Computed values

[r2SCAN+D3(BJ)] C5FeO5 [C2/c, No. 15], pressurized to 3 GPa (remark: without LO-TO splitting): highest-frequency Γ mode without LO–TO splitting = 2176 cm⁻¹; vs observed: C5FeO5 (C2/c) at ambient pressure: highest zone-centre phonon = 2116 cm⁻¹ (120 K, Raman spectroscopy)
[GGA-PBEsol] Ta8Si [I4/mmm, No. 139] (remark: without LO-TO splitting): highest-frequency Γ mode without LO–TO splitting = 305 cm⁻¹
[PET-OMat-S (machine-learned potential)] SrCu3InS4 [Ama2] (remark: without LO-TO splitting): highest-frequency Γ mode without LO–TO splitting = 332 cm⁻¹
[r²SCAN] Na2HCl [P4/mmm, No. 123] (remark: without LO-TO splitting): highest-frequency Γ mode without LO–TO splitting = 540 cm⁻¹
[r2SCAN+D3(BJ)-ATM] In4SnTe4 [Pa-3, No. 205] (remark: without LO-TO splitting): highest-frequency Γ mode without LO–TO splitting = 190 cm⁻¹
[rVV10] Ag2TeI6 [R-3, No. 148] (remark: without LO-TO splitting): highest-frequency Γ mode without LO–TO splitting = 139 cm⁻¹
[MACE-MPA-0 (machine-learned potential)] Ru3Rh3Al2 [Pmmm] (remark: without LO-TO splitting): highest-frequency Γ mode without LO–TO splitting = 225 cm⁻¹
[PET-MAD-S 1.6 (machine-learned potential)] V2Pt3 [Immm, No. 71] (remark: without LO-TO splitting): highest-frequency Γ mode without LO–TO splitting = 243 cm⁻¹
[PET-OMat-S (machine-learned potential)] MnZn12 [Im-3, No. 204] (remark: without LO-TO splitting): highest-frequency Γ mode without LO–TO splitting = 223 cm⁻¹
[GGA-PBEsol] barium cuprate [Cmmm, No. 65] (remark: without LO-TO splitting): highest-frequency Γ mode without LO–TO splitting = 521 cm⁻¹
[GGA-PBEsol] Ba3PbO4 [Cmmm] (remark: without LO-TO splitting): highest-frequency Γ mode without LO–TO splitting = 392 cm⁻¹
[GGA-PBEsol] Zn2Hg2SSe3 [P3m1, No. 156] (remark: without LO-TO splitting): highest-frequency Γ mode without LO–TO splitting = 304 cm⁻¹
[MACE-MPA-0 (machine-learned potential)] PdRu8 [I4/mmm, No. 139] (remark: without LO-TO splitting): highest-frequency Γ mode without LO–TO splitting = 186 cm⁻¹
[rVV10] C6H7NTe3 [P21/m] (remark: without LO-TO splitting): highest-frequency Γ mode without LO–TO splitting = 3086 cm⁻¹
[GGA-PBEsol] MgCd3Zn2Se6 [P3m1, No. 156] (remark: without LO-TO splitting): highest-frequency Γ mode without LO–TO splitting = 306 cm⁻¹
[GGA-PBEsol] RbNaTa2O6 [Amm2], on the lattice of KNaTa2O6 (remark: without LO-TO splitting): highest-frequency Γ mode without LO–TO splitting = 879 cm⁻¹
[GGA-PBEsol] Fe4P5O13 [P-1, No. 2] (remark: not the ground state; without LO-TO splitting): highest-frequency Γ mode without LO–TO splitting = 831 cm⁻¹
[PET-OMat-S (machine-learned potential)] MgPdNiIn [F-43m, No. 216] (remark: without LO-TO splitting): highest-frequency Γ mode without LO–TO splitting = 252 cm⁻¹
[PET-OMat-S (machine-learned potential)] Fe3AlGe2 [P6/mmm, No. 191] (remark: without LO-TO splitting): highest-frequency Γ mode without LO–TO splitting = 373 cm⁻¹
[MACE-MPA-0 (machine-learned potential)] bismuth orthoarsenate [I41/amd, No. 141] (remark: without LO-TO splitting): highest-frequency Γ mode without LO–TO splitting = 793 cm⁻¹
[PET-OMat-S (machine-learned potential)] Fe2Ni12GaSn [I4/mmm] (remark: without LO-TO splitting): highest-frequency Γ mode without LO–TO splitting = 283 cm⁻¹
[PET-OMat-S (machine-learned potential)] Ti2PtNi [P21/m, No. 11] (remark: without LO-TO splitting): highest-frequency Γ mode without LO–TO splitting = 310 cm⁻¹
[PET-OMat-S (machine-learned potential)] In2NiAu3Sn3 [P3m1, No. 156] (remark: without LO-TO splitting): highest-frequency Γ mode without LO–TO splitting = 167 cm⁻¹
[GGA-PBEsol] CaCuBi [P63mc, No. 186] (remark: without LO-TO splitting): highest-frequency Γ mode without LO–TO splitting = 224 cm⁻¹
[MACE-MPA-0 (machine-learned potential)] HgCu3S3Te [P3m1, No. 156] (remark: without LO-TO splitting): highest-frequency Γ mode without LO–TO splitting = 306 cm⁻¹
[PET-OMat-S (machine-learned potential)] Mn2Mg5Ga [Pbam] (remark: without LO-TO splitting): highest-frequency Γ mode without LO–TO splitting = 300 cm⁻¹
[rVV10] AlBi2Se4 [R-3m, No. 166] (remark: without LO-TO splitting): highest-frequency Γ mode without LO–TO splitting = 288 cm⁻¹
[r²SCAN] AuCuSO [R3m] (remark: without LO-TO splitting): highest-frequency Γ mode without LO–TO splitting = 618 cm⁻¹
[PET-OMat-S (machine-learned potential)] Sc5RuAu4 [P4/mmm, No. 123] (remark: without LO-TO splitting): highest-frequency Γ mode without LO–TO splitting = 300 cm⁻¹
[SG4] Sc2AuIn8 [P4/mmm, No. 123] (remark: without LO-TO splitting): highest-frequency Γ mode without LO–TO splitting = 182 cm⁻¹
[r²SCAN] Nb2Ti2BiSb [I4mm, No. 107] (remark: without LO-TO splitting): highest-frequency Γ mode without LO–TO splitting = 284 cm⁻¹
[PET-OMat-S (machine-learned potential)] Mo2RhCo5 [Amm2, No. 38] (remark: without LO-TO splitting): highest-frequency Γ mode without LO–TO splitting = 284 cm⁻¹